Simulation summary

[HSE06 hybrid DFT] As₄Ga₆InP₃ [R3m], ε_biax = +3% in the (0001) plane, all other strains zero: calculated smallest direct gap = 1.103 eV
[HSE06+D3(BJ)] C₂H₆Br₅SeTa [Cmc2₁]: calculated smallest direct gap = 2.920 eV, harmonic average of the effective mass of holes over crystal directions = 2.043 m0
[HSE06 hybrid DFT] Al₂As₂Ga₃N₃ [C2], biaxial ε∥ = -3%, (001) plane: calculated smallest direct gap = 2.263 eV, harmonic average of the effective mass of holes over crystal directions = 1.247 m0, strain-induced change in total energy = 20.64 meV per atom, direction-averaged in-plane stress σip (positive for tension) = -7.579 GPa
[B3PW91] CaCoH₆Na [F-43m], keeping the NaSrCoH₆ lattice: calculated smallest direct gap = 4.524 eV
[GW (G₀W₀@HSE06)] C₆H₁₄N₄O₄S₂ [P-1]: calculated smallest direct gap = 6.154 eV
[HSE06 hybrid DFT] Ga5Al3N8 [Amm2]: calculated smallest direct gap = 3.802 eV
[GGA-PBEsol] Na₄O₅Te [I4], biaxial ε∥ = +1%, (110) plane: calculated smallest direct gap = 1.933 eV
[DFT-LDA] ordered Cd₀.₆Zn₀.₄S [I-4m2]: calculated smallest direct gap = 1.213 eV
[r2SCAN+D3(BJ)] C2H2BClF3N [P-1]: calculated smallest direct gap = 5.080 eV
[GW (G₀W₀@r2SCAN)] PbCd2STe2 [Imm2]: calculated smallest direct gap = 1.995 eV
[r2SCAN meta-GGA] Ag₅F₈In [C2/m]: calculated smallest direct gap = 0.822 eV
[DFT-LDA] X2 phase yttrium orthosilicate, biaxial ε∥ = +1%, (010) plane: calculated smallest direct gap = 4.737 eV [expt.: unstrained Y2SiO5 (C2/c): optical gap = 6.69 eV (8 K)]
[r2SCAN0] As₂CdCuLa [P3m1]: calculated smallest direct gap = 2.231 eV
[HSE06 hybrid DFT] beta-mercury sulfide [F-43m], uniaxial [111] strain of -2.4%: calculated smallest direct gap = 0.397 eV, strain-induced change in total energy = 4.010 meV per atom, longitudinal stress in uniaxial tension (+) or compression (−) = -1.779 GPa [expt.: HgS (F-43m): optical gap = 0.54 eV (film, absorption edge from transmission and reflection)]
[HLE17] CoIrNb₂Si₂ [P-4m2]: calculated smallest direct gap = 0.552 eV
[GGA-PBEsol] ordered In₀.₁₂₅Ga₀.₃₇₅Al₀.₅N [P3m1], under uniaxial strain of +2.25% in the [0001] direction, other dimensions fixed: calculated smallest direct gap = 1.119 eV
[HSE03] Al₂O₆Te [P-31m], biaxial ε∥ = -3%, (11-20) plane: calculated smallest direct gap = 3.924 eV
[GW (G₀W₀@PBEsol)] Sr2OTe [P4/nmm], at 2 GPa: calculated smallest direct gap = 3.060 eV, median energy of optical excitations = 6.960 eV
[RS-DDH+SOC] XeF4 [I4/m], at 4 GPa: calculated smallest direct gap = 6.171 eV
[HSE06 hybrid DFT] LN-type zinc metastannate, uniaxial [1-100] strain of +1.2%: calculated smallest direct gap = 3.097 eV, harmonic average of the effective mass of holes over crystal directions = 2.601 m0, strain-induced change in total energy = 1.156 meV per atom, longitudinal stress in uniaxial tension (+) or compression (−) = 2.892 GPa [expt.: unstrained ZnSnO3 (R3c): band gap = 3.4 eV]
[HSE06 hybrid DFT] AgCu₂InSe₄Ti [P-42m]: calculated smallest direct gap = 2.126 eV, harmonic average of the effective mass of holes over crystal directions = 1.029 m0
[DD-RSH-CAM] zinc hexafluorozirconate [P-31c], keeping the ZnTiF₆ lattice: calculated smallest direct gap = 12.45 eV
[DD-r2SCANH] nitrogen [P6₃/mmc], biaxial ε∥ = -1%, (0001) plane: calculated smallest direct gap = 14.52 eV [expt.: N2 (Pa-3): optical gap = 8.5 eV (film, 6 K, VUV absorption)]
[HSE06 hybrid DFT] Ge2SeTe [Cm], +1.5% biaxial strain in the (001) plane: calculated smallest direct gap = 1.023 eV, strain-induced change in total energy = 1.792 meV per atom, direction-averaged in-plane stress σip (positive for tension) = 0.829 GPa
[PBEsol0] AuGeInS₂Se₂ [C2]: calculated smallest direct gap = 2.317 eV
[HSE06+D3] ordered AlTe₀.₂₅Se₀.₂₅S₀.₅ [P1]: calculated smallest direct gap = 2.095 eV
[r2SCAN0] In4Ga2P3As3 [P3m1]: calculated smallest direct gap = 1.665 eV
[BEEF-vdW] BeCu2SiTeSe3 [P1]: calculated smallest direct gap = 1.083 eV
[rVV10] C₄H₆N₂Te₄ [P-1], at 1 gigapascals: calculated smallest direct gap = 0.688 eV
[HSE06+D3] Ga₄In₂S₃Se₂Te [Cm], [010]–[001] shear strain: +4.5%: calculated smallest direct gap = 1.969 eV, strain-induced change in total energy = 1.741 meV per atom, shear stress τ = 0.464 GPa
[SG4] CdPb₃SnTe₅ [R3m], biaxial ε∥ = -0.8%, (0001) plane: calculated smallest direct gap = 0.530 eV
[HSE06 hybrid DFT] ordered In₀.₅Al₀.₅Te [Pnma]: calculated smallest direct gap = 0.353 eV